Calculated properties

formula; space group; case; observed; functional; remark; V/N [Å3/atom]
PbRuO3; Pm-3m; -; -; MACE-MPA-0 (machine-learned potential); -; 12.8
Cu2GePAs; P4mm; -; -; DFT (PBE); -; 18.1
GeSiO4; Cmmm; +1.5% strain applied along the [100] axis; -; DFT (PBEsol); -; 8.7
VGeSi; I4mm; -; -; PET-OMat-S (machine-learned potential); -; 13.9
TiAgAl2; P4/mmm; at 6 GPa; -; EAM (force field); doubtful: it relaxed to a cell whose proportions differ from the given one's by over 8%; 16.2
InGaSSe; P-6m2; -0.75% biaxial strain in the (0001) plane; -; r2SCAN+D4; -; 25.3
In5GaSb6; Pm; -1.2% strain applied along the [010] axis; -; PET-OMAD-S (machine-learned potential); -; 33.4
CoNi; R-3m; -; -; DFT (PBEsol); -; 10.4
MgGeO3; R32; +1.2% biaxial strain in the (0001) plane; unstrained MgGeO3 (C2/c): volume = 10.88 Å³/atom (293 K, diffraction); SevenNet-l3i5 (machine-learned potential); -; 10.2
Sc2O3; P-3m1; -; Sc2O3 (Ia-3): volume = 11.92 Å³/atom (diffraction); MACE-MPA-0 (machine-learned potential); -; 11.3
matlockite-type SrFI; -; -; -; rev-vdW-DF2; -; 26.9
Ta3Nb3C4; P3m1; -; -; MACE-MPA-0 (machine-learned potential); -; 12.9
Pb4GeSn3; Cm; -; -; DFT (r2SCAN); -; 36.9
Ti3HfCN3; Amm2; -; -; DFT (PBE); -; 10.3
Zn5Ga3; R-3m; -; -; DFT (PBEsol); -; 15.5
YIn2GaAs4; Pmm2; -; -; MACE-MPA-0 (machine-learned potential); -; 23.1
InGa3P4; R3m; ε_biax = +2.4% in the (11-20) plane; -; PET-OMAD-S (machine-learned potential); -; 22.1
BaCuO2; Cmcm; -; -; PET-OMAD-S (machine-learned potential); -; 16.2
YZnPO; R-3m; ε_biax = +1.6% in the (10-10) plane; -; PET-OMAD-S (machine-learned potential); -; 16.3
Mn2Sn2Ge; Cmce; -; -; DFT (PBE); -; 17.9
Ga3Al3N4As2; Pmm2; -; -; DFT (r2SCAN); -; 14.1
Pb3CdSe4; C2/m; ε_biax = -1.5% in the (100) plane; -; PET-MAD-S 1.6 (machine-learned potential); -; 27.5
CuPt-ordered InGaAs2; R3m; ε_biax = +1.5% in the (0001) plane; -; PBE+D3(BJ); -; 26.3
PtNiSi2; Pmn21; -; -; DFT (PBE); -; 13.9
Cu4ICl3; P-43m; ε_biax = -2% in the (111) plane; -; MACE-MPA-0 (machine-learned potential); -; 21.6
ZrSi2O6; C222; +2.4% biaxial strain in the (001) plane; -; DFT (PBEsol); -; 17.4
In2CS; P3m1; ε_biax = +2% in the (0001) plane; -; MACE-MPA-0 (machine-learned potential); -; 21.7
2H-GaSb; -; -; -; DFT (LDA); -; 28.0
TiNiGe2; Pmn21; -1.5% strain applied along the [100] axis; -; DFT (PBEsol); -; 14.3
Hg2ZnS2Se; P3m1; -; -; Stillinger-Weber (force field); -; 24.2
LaSc2S4Br; P4/mmm; -; -; DFT (r2SCAN); -; 29.5
BaSrRu2O6; Amm2; +0.5% strain applied along the [001] axis; -; MACE-MPA-0 (machine-learned potential); -; 13.2